1. orthorhombic AlMgON (Pca21): Boltzmann equation in r2SCAN coherence fraction κ_C/(κ_P + κ_C) at room temperature from r2SCAN BTE calculations 0.56 %, κ_L,max/κ_L,min at room temperature (r2SCAN, BTE) 1.33, worst-direction phonon thermal conductivity k_ph at room temperature (Boltzmann transport, r2SCAN) 57.68 W/m-K, mean ratio of phonon line width to phonon frequency at room temperature (DFT-BTE, r2SCAN) 0.34 %, κ_l,avg at room temperature (r²SCAN) 68.8 W/m-K
2. moganite (silicon dioxide): Boltzmann equation in r2SCAN coherence fraction κ_C/(κ_P + κ_C) at room temperature from r2SCAN BTE calculations 8.27 %, κ_L,max/κ_L,min at room temperature (r2SCAN, BTE) 2.12, worst-direction phonon thermal conductivity k_ph at room temperature (Boltzmann transport, r2SCAN) 3.57 W/m-K, mean ratio of phonon line width to phonon frequency at room temperature (DFT-BTE, r2SCAN) 1.78 %, κ_l,avg at room temperature (r²SCAN) 5.86 W/m-K; vs expt.: SiO2 (amorphous, vitreous silica): thermal conductivity 1.4 W/(m K) (298 K)
3. hexagonal InY4N3 (P63/mmc): Boltzmann equation in r2SCAN coherence fraction κ_C/(κ_P + κ_C) at room temperature from r2SCAN BTE calculations 3.00 %, r2SCAN average phonon linewidth-to-frequency ratio at room temperature 1.5 %
4. tetragonal In3AgSb2Te2 (P-4m2): Boltzmann equation in r2SCAN+rVV10 coherence fraction κ_C/(κ_P + κ_C) at room temperature from r2SCAN BTE calculations 2.98 %, mean phonon Γ/ω (r2SCAN+vdW, 300 K) 2.7 %
5. orthorhombic cadmium germanium nitride (CdGeN2) (Pna21): Boltzmann equation in r2SCAN coherence fraction κ_C/(κ_P + κ_C) at room temperature from r2SCAN BTE calculations 1.00 %, κ_L,max/κ_L,min at room temperature (r2SCAN, BTE) 1.18, r2SCAN phonon thermal conductivity κ_ph in the direction of poorest heat conduction at room temperature 23.3 W/m-K, mean ratio of phonon line width to phonon frequency at room temperature (DFT-BTE, r2SCAN) 0.70 %, lattice thermal conductivity (κ_xx + κ_yy + κ_zz)/3 at room temperature (r2SCAN, BTE) 25.98 W/m-K
6. AgZn2AlTe4 (I-42m): Boltzmann equation in r2SCAN+rVV10 coherence fraction κ_C/(κ_P + κ_C) at room temperature from r2SCAN BTE calculations 2.07 %, κ_L,max/κ_L,min at room temperature (r2SCAN, BTE) 1.10, worst-direction phonon thermal conductivity k_ph at room temperature (Boltzmann transport, r2SCAN) 4.22 W/m-K, mean ratio of phonon line width to phonon frequency at room temperature (DFT-BTE, r2SCAN) 1.36 %, lattice thermal conductivity (κ_xx + κ_yy + κ_zz)/3 at room temperature (r2SCAN, BTE) 4.50 W/m-K
7. rhombohedral CrIn3O6 (R-3): Boltzmann equation in r2SCAN coherence fraction κ_C/(κ_P + κ_C) at room temperature from r2SCAN BTE calculations 3.00 %, mean ratio of phonon line width to phonon frequency at room temperature (DFT-BTE, r2SCAN) 1.41 %
8. monoclinic Mn5O8 (C2/m): Boltzmann equation in r2SCAN coherence fraction κ_C/(κ_P + κ_C) at room temperature from r2SCAN BTE calculations 2.82 %, mean ratio of phonon line width to phonon frequency at room temperature (DFT-BTE, r2SCAN) 1.15 %
9. tetragonal barium tritelluride (BaTe3) (P-421m): Boltzmann equation in r2SCAN coherence fraction κ_C/(κ_P + κ_C) at room temperature from r2SCAN BTE calculations 13.26 %, κ_L,max/κ_L,min at room temperature (r2SCAN, BTE) 1.17, worst-direction phonon thermal conductivity k_ph at room temperature (Boltzmann transport, r2SCAN) 0.59 W/m-K, mean ratio of phonon line width to phonon frequency at room temperature (DFT-BTE, r2SCAN) 3.63 %, κ_l,avg at room temperature (r²SCAN) 0.621 W/m-K
10. breyite (monocalcium silicate): Boltzmann equation in r2SCAN coherence fraction κ_C/(κ_P + κ_C) at room temperature from r2SCAN BTE calculations 16.52 %, κ_L,max/κ_L,min at room temperature (r2SCAN, BTE) 1.58, worst-direction phonon thermal conductivity k_ph at room temperature (Boltzmann transport, r2SCAN) 2.34 W/m-K, r2SCAN average phonon linewidth-to-frequency ratio at room temperature 2.0 %, lattice thermal conductivity (κ_xx + κ_yy + κ_zz)/3 at room temperature (r2SCAN, BTE) 2.97 W/m-K; vs expt.: thermal conductivity 2.5 W/(m K) (wollastonite)
11. CdSb-type zinc monoarsenide: Boltzmann equation in r2SCAN coherence fraction κ_C/(κ_P + κ_C) at room temperature from r2SCAN BTE calculations 6.23 %, κ_L,max/κ_L,min at room temperature (r2SCAN, BTE) 1.24, worst-direction phonon thermal conductivity k_ph at room temperature (Boltzmann transport, r2SCAN) 2.87 W/m-K, mean ratio of phonon line width to phonon frequency at room temperature (DFT-BTE, r2SCAN) 3.89 %, κ_l,avg at room temperature (r²SCAN) 3.3 W/m-K; vs expt.: thermal conductivity 2 W/(m K) (295 K, total conductivity measured at 2-400 K)
12. SrZn3O4 (Cm): Boltzmann equation in r2SCAN coherence fraction κ_C/(κ_P + κ_C) at room temperature from r2SCAN BTE calculations 6.91 %, κ_L,max/κ_L,min at room temperature (r2SCAN, BTE) 1.86, worst-direction phonon thermal conductivity k_ph at room temperature (Boltzmann transport, r2SCAN) 2.78 W/m-K, mean ratio of phonon line width to phonon frequency at room temperature (DFT-BTE, r2SCAN) 3.48 %, κ_l,avg at room temperature (r²SCAN) 3.99 W/m-K